First-principles data

WHf2SiO8 (Pm) by r2SCAN -> volume 11.0 Å³/atom
Li (Im-3m) by PBEsol -> volume 20.1 Å³/atom; vs experiment: volume = 21.61 Å³/atom (293 K, diffraction)
Cu2CN2 (I4/mmm, tetragonal), -2.25% equibiaxial strain in (100) by MACE-MPA-0 (machine-learned potential) -> energy relative to the unstrained cell -16.82 meV/atom, mean in-plane stress, positive in tension -0.323 GPa
PbNi3Hf4O12 (Pm, monoclinic) by PBE+U -> lattice constant a 5.445 Å, lattice constant b 7.940 Å, lattice constant c 5.616 Å, β of the conventional cell 90.40 °
AuPb4 (Ccce, orthorhombic), +3.6% [100]/[001] shear strain by EAM (force field) -> energy relative to the unstrained cell 1.113 meV/atom, shear stress 0.337 GPa
Cu4OS (P-43m, cubic), -2% strain applied along the [111] axis by HSE06 -> theoretical smallest direct gap 2.389 eV
Na2TaO3 (C2/m) by PET-OMat-S (machine-learned potential) -> volume 12.1 Å³/atom
TaSi3C2Ge2 (Pm, monoclinic) by PBE -> shortest distance from C to its first shell of neighbours 1.811 Å, longest distance from C to its first shell of neighbours 1.891 Å
Cs2O6IBr (Cm, monoclinic), -1% equibiaxial strain in (001) by PBEsol -> lowest optical phonon at the zone centre (negative if imaginary) 52.44 cm⁻¹, mean electronic relative permittivity 3.387, long-wavelength refractive index (mean over directions) 1.840
Sc2In2Al3N7 (R3m, rhombohedral) by SevenNet-0 (machine-learned potential) -> formation energy -0.90 eV/atom
ordered Sn0.5Si0.5O2 (Cmmm, orthorhombic), +1% strain applied along the [100] axis by r2SCAN -> energy relative to the unstrained cell 1.205 meV/atom, uniaxial stress, positive in tension 4.273 GPa
Er2Cr2Al (C2/c) by PBE -> lattice constant a 9.629 Å, lattice constant b 5.704 Å, lattice constant c 7.938 Å, β of the conventional cell 104.8 °
LaAlGe (I41md), +1.5% uniaxial strain along [110] by RPBE+D3 -> density of states within about 0.2 eV of the Fermi level 0.255 states/eV per atom
cubic perovskite cesium calcium fluoride, +1% equibiaxial strain in (001) by LDA -> mean electron effective mass 0.45 m_e
SrCaCd4Sb4 (C2/m, monoclinic) by optB88-vdW -> density of states within about 0.2 eV of the Fermi level 0.029 states/eV per atom
GeSi11 (Pmm2, orthorhombic), +3% [010] uniaxial strain, lateral dimensions fixed by PBEsol -> energy relative to the unstrained cell 9.863 meV/atom, uniaxial stress, positive in tension 5.057 GPa